Computed values

[DFT (PBEsol)] LaNb2Al4 [I4/mmm, no. 139]: lowest ω_opt(Γ) (< 0 if imaginary) = 111.0 cm^-1, phonon-induced electrical resistivity parallel to the basal plane at 300 K = 87.50 micro-ohm cm, phonon-limited electrical resistivity ρc at 300 K = 42.96 micro-ohm cm, dimensionless electron–phonon coupling λel-ph = 0.897, electron mean free path (EMFP) at 300 K = 2.219 nm
[r2SCAN meta-GGA] HfTa2AlC4 [Pmmm, no. 47]: volumetric mass density = 11.52 g/cm³, ⟨dNN⟩ = 2.198 Å, unit-cell parameter a = 3.159 Å, b-axis length = 4.472 Å, c-axis lattice parameter = 6.278 Å, mean Ta-site bond distance (CN = 6) = 2.230 Å
[DFT (PBEsol)] MgVO3 [Cmcm, no. 63]: formation energy per atom = -2.6 eV/atom
[DFT (PBEsol)] Y2AgO2 [I4/mmm, no. 139]: single-crystal elastic constant C33 = 124.4 GPa, single-crystal elastic constant C44 = 19.03 GPa, VRH Poisson's ratio = 0.313, polycrystalline longitudinal sound velocity = 4.697 km/s, speed of sound (shear waves, polycrystal) = 2.452 km/s, Debye temperature (elastic) = 313.4 K
[AM05] Ti2PdIn [P4/mmm]: average volume per atom = 17 Å³/atom
[WC] In3SbSe2 [Fmmm, no. 69]: average DOS within approximately ±0.4 eV of the Fermi level = 0.341 states/eV per atom
[r2SCAN meta-GGA] Co2NiSi3 [C2/m, no. 12]: average volume per atom = 11 Å³/atom
[MEAM (force field)] NiCu2 [I4/mmm], -1.6% uniaxial strain along [110] (remark: without LO-TO splitting): highest Γ-point phonon frequency = 242 cm^-1
[DFT-LDA] YCuOS [P4/nmm, no. 129], pressure: 5 GPa: calculated smallest direct gap = 1.567 eV
[SCAN+rVV10] CdSe [R3m, no. 160]: average volume per atom = 28 Å³/atom [lab value: CdSe (P63mc): volume = 28.05 Å³/atom (diffraction)]
[HSE06 hybrid DFT] BaLaZnNbO6 [P1, no. 1] (remark: doubtful): me* = 1.66 m0
[r2SCAN meta-GGA] SiGe4C [P3m1, no. 156]: average volume per atom = 19 Å³/atom
[HISS+SOC] Na2LiInI4 [I4/mmm, no. 139]: calculated smallest direct gap = 2.150 eV, hole eff. mass (directional harmonic avg.) = 0.235 m0, G_Hill = 8.35 GPa, E_Hill = 21.47 GPa, single-crystal elastic constant C11 = 33.51 GPa, single-crystal elastic constant C12 = 5.37 GPa
[LAK] RbCsMgBrCl3 [I4mm], +2% biaxial strain in the (001) plane: calculated band gap = 5.2 eV
[DFT (PBEsol)] Li2ZnGeS2Se2 [C2] (remark: doubtful): hole eff. mass (directional harmonic avg.) = 0.580 m0
[PBEsol+DMFT] NbPt3 [Pm-3m, no. 221]: largest persistent d-electron local moment in the paramagnet = 0.366 μ_B, largest instantaneous d-shell magnetic moment = 1.744 μ_B, quasiparticle mass renormalisation = 1.175
[PET-MAD-S 1.6 (machine-learned potential)] Sr2Ca2AsS2Cl [Imm2] (remark: without LO-TO splitting): highest Γ-point phonon frequency = 233 cm^-1
[evGW0@r2SCAN] ordered Ge0.75Si0.25 [P3m1, no. 156], biaxially strained by +1% in the (0001) plane: calculated smallest direct gap = 0.672 eV
[SCAN] ordered ScSe0.5Te0.5 [R-3m, no. 166]: average volume per atom = 23 Å³/atom
[HSE06 hybrid DFT] La2TiNbGe2 [P-4m2, no. 115], biaxially strained by +1% in the (001) plane: calculated band gap = 0.0 eV
[r2SCAN meta-GGA] CoCuTi2 [Imm2, no. 44] (remark: without LO-TO splitting): highest Γ-point phonon frequency = 296 cm^-1
[DFT (PBEsol)] Cd7S4Se3 [R3m]: lowest ω_opt(Γ) (< 0 if imaginary) = 20.10 cm^-1, average κL at 300 K = 5.317 W/(m·K), lattice contribution to the thermal conductivity normal to the c axis at 300 K = 5.716 W/(m·K), c-axis lattice thermal conductivity at 300 K = 4.520 W/(m·K), isotopically pure lattice thermal conductivity κ_pure at 300 K, averaged over x, y and z = 5.461 W/(m·K)
[r2SCAN meta-GGA] MgZn5Te2Se4 [Cm, no. 8]: me* = 0.13 m0
[PBEsol+D3] Cd2HgSe3 [Imm2, no. 44]: calculated band gap = 0.0 eV